Calculated properties

rVV10 run on TiNbSe4 (P2/m), +2% biaxial strain in the (001) plane finished: volume per atom = 23 Å³ per atom
r2SCAN+D3(BJ) run on Au4H4SeS3 (Cm, #8), -1.6% biaxial strain in the (100) plane finished: volume per atom = 19 Å³ per atom
PET-OMAD-S (machine-learned potential) run on MgPt6Zn (Fm-3m, #225) finished: volume per atom = 15 Å³ per atom
r2SCAN meta-GGA run on CaSn2 (P-3m1, #164) finished: volume per atom = 30 Å³ per atom
B3PW91 run on BaHfN2 (P4/nmm, #129) finished: volume per atom = 18 Å³ per atom
r2SCAN+rVV10 run on cubic antiperovskite Sr3GeO (Pm-3m, #221) finished: volume per atom = 25 Å³ per atom; vs expt.: Sr3GeO (Pnma): volume = 25.73 Å³/atom (diffraction)
GGA-PBEsol run on CaTaO3 (R3c, #161) finished: volume per atom = 12 Å³ per atom
r2SCAN+rVV10 run on HfSeS (P2/m, #10) finished: volume per atom = 24 Å³ per atom
r2SCAN meta-GGA run on GeZrSnO6 (Cm, #8) finished: volume per atom = 12 Å³ per atom
r2SCAN+rVV10 run on BaIrNiZn (R3m, #160) finished: volume per atom = 21 Å³ per atom
r2SCAN meta-GGA run on Y2PdAuAl4 (Amm2, #38) finished: volume per atom = 19 Å³ per atom
GGA-PBEsol run on Pb3HgS4 (P4/mmm, #123) finished: volume per atom = 24 Å³ per atom
rVV10 run on C2SbO3 (C2/m) (remark: doubtful: it relaxed to a cell whose proportions differ from the given one's by over 8%) finished: volume per atom = 13 Å³ per atom
DFT-LDA run on In4GaP4Sb (R3m) finished: volume per atom = 25 Å³ per atom
MACE-MPA-0+D3(BJ) (machine-learned potential) run on yttrium sesquiselenide (Y2Se3) (R-3c, #167) finished: volume per atom = 28 Å³ per atom
r2SCANh run on MgPbZnSe3 (P3m1, #156) finished: volume per atom = 29 Å³ per atom
r2SCAN+SOC run on Rb3K2AgSb2 (R-3m, #166) finished: volume per atom = 39 Å³ per atom
GGA-PBEsol run on RbYS2 (R-3m) finished: volume per atom = 26 Å³ per atom; vs expt.: volume = 26.95 Å³/atom (302 K, diffraction)
GGA-PBEsol run on Y2LuCrO (P4/mmm), at 15 GPa finished: volume per atom = 18 Å³ per atom
optB88-vdW run on VRuRhPt (Pmmm, #47) finished: volume per atom = 14 Å³ per atom
GGA-PBEsol run on MgZnAg2 (Fm-3m, #225) finished: volume per atom = 16 Å³ per atom; vs expt.: volume = 16.78 Å³/atom (diffraction)
PET-MAD-S 1.6+D3(BJ) (machine-learned potential) run on Mg2AsH (R-3m, #166) finished: volume per atom = 21 Å³ per atom
r2SCAN+D3(BJ) run on PdAu2Zn2 (R-3m, #166) finished: volume per atom = 15 Å³ per atom
BEEF-vdW run on Cr3Si-type trimolybdenum silicide finished: volume per atom = 15 Å³ per atom; vs expt.: volume = 14.58 Å³/atom (diffraction)
Stillinger-Weber (force field) run on Hg2TeS (P-4m2) finished: volume per atom = 29 Å³ per atom
PET-MAD-S 1.6 (machine-learned potential) run on Ge2Si (Imma) finished: volume per atom = 22 Å³ per atom
GGA-PBEsol run on MgZnO2 (P3m1, #156), +3% uniaxial strain along [0001] finished: volume per atom = 12 Å³ per atom
PET-OMAD-S (machine-learned potential) run on Y2CuAgSn (Amm2, #38), at 4 GPa finished: volume per atom = 21 Å³ per atom
SCAN+rVV10 run on TaMo7 (P4/mmm) finished: volume per atom = 16 Å³ per atom
DFT-LDA run on LiCaCoH6 (F-43m, #216), +1% biaxial strain in the (110) plane finished: volume per atom = 8 Å³ per atom
r2SCAN meta-GGA run on silicon dioxide (SiO2) (I4_1/amd, #141) finished: volume per atom = 9 Å³ per atom; vs expt.: SiO2 (P3221): volume = 12.57 Å³/atom (diffraction)
r2SCAN meta-GGA run on Al2Ga2P3As (P3m1, #156) finished: volume per atom = 21 Å³ per atom